Simulation summary

Compound; Space group; Method; Result; observed
LaCuSe2; P21/c; DFT-r2SCAN; theoretical Eg (direct) 1.20 eV; -
Lu₄In₂O₉; No. 165; DFT-HSE06; theoretical Eg (direct) 4.74 eV; -
AlTa₂O₆; No. 136; DFT-HSE06; "theoretical Eg (direct) 1.55 eV; theoretical band gap including spin-orbit coupling 1.45 eV; crystal density 8.39 g cm⁻³; E_hull (compound itself excluded from the hull) 43 meV per atom"; -
Bi₂Sn₂Te₅; No. 164; DFT-HSE06; theoretical Eg (direct) 0.81 eV; -
ordered MgSe₀.₅S₀.₅; No. 115; DFT-HSE06; theoretical Eg (direct) 3.83 eV; -
Sr₂La₂O₅; No. 63; DFT-HSE06; "theoretical Eg (direct) 4.63 eV; theoretical band gap including spin-orbit coupling 4.53 eV; crystal density 5.65 g cm⁻³; E_hull (compound itself excluded from the hull) 63 meV per atom"; -
AgCuCdSiTe₄; No. 82; DFT-HSE06; theoretical Eg (direct) 1.43 eV; -
Rb₂HfTe₃O₁₂; No. 166; DFT-HSE06; theoretical Eg (direct) 3.92 eV; -
Ba₃SnN; No. 14; r²SCANh; "theoretical Eg (direct) 0.66 eV; crystal density 5.35 g cm⁻³; E_hull (compound itself excluded from the hull) 45 meV per atom"; -
CuHg₂GaSe₄; No. 82; DFT-HSE06; theoretical Eg (direct) 0.49 eV; -
Lu₂CdS₄ thiospinel; -; DFT-HSE06; "theoretical Eg (direct) 2.15 eV; theoretical band gap including spin-orbit coupling 2.10 eV"; band gap 2.5 eV (powder, 300 K, optical)
CaGeTe2; P4/mmm; DFT-r2SCAN; theoretical Eg (direct) 0.78 eV; -